Computed values

## SnAlPtMn [F-43m, #216], on the lattice of MnNiAlSn
PBE results
mean nearest-neighbor separation: 2.730 Å
⟨d⟩ from the Pt site to its 8 NNs: 2.730 Å

## wurtzite aluminium antimonide
PBE+D3(BJ) results
atomic volume: 29.0 Å³/atom
experiment: AlSb (F-43m): volume 28.86 Å³/atom (diffraction)

## Mg<sub>2</sub>CaSb<sub>2</sub> [P-3m1, #164], +2.4% biaxial strain in the (10-10) plane, other dimensions held
PBEsol results
static relative permittivity: 18.4

## sodium ferrite (NaFeO<sub>2</sub>) [C2/m, #12], +0.8% biaxial strain in the (100) plane
AM05 results
maximum site-projected spin moment: 3.795 μB
experiment: unstrained NaFeO2 (β, Pna21): ordered moment 4.2 μB (for Fe, 290 K)

## LiLaPbP2 [Pmmm]
SCAN results
calculated electronic band gap: 0.00 eV

## rhombohedral barium titanium oxide [R3m, #160], +3% biaxial strain in the (0001) plane
PBE results
calculated electronic band gap: 2.68 eV
experiment: BaTiO3 (P4mm): band gap 3.2 eV (undoped)

## Ga<sub>7</sub>As<sub>6</sub>Sb [I-4m2, #119], -0.8% biaxial strain in the (001) plane
PET-OMat-S (machine-learned potential) results
atomic volume: 24.5 Å³/atom

## ordered In<sub>0.5</sub>Al<sub>0.5</sub>Bi [R-3m, #166], -1.5% uniaxial strain along [0001]
PBE results
density of states N(E) averaged over approximately E<sub>F</sub> ± 0.2 eV: 0.622 states/eV per atom
Fermi-surface average of v<sub>F</sub>: 8.153 10⁵ m/s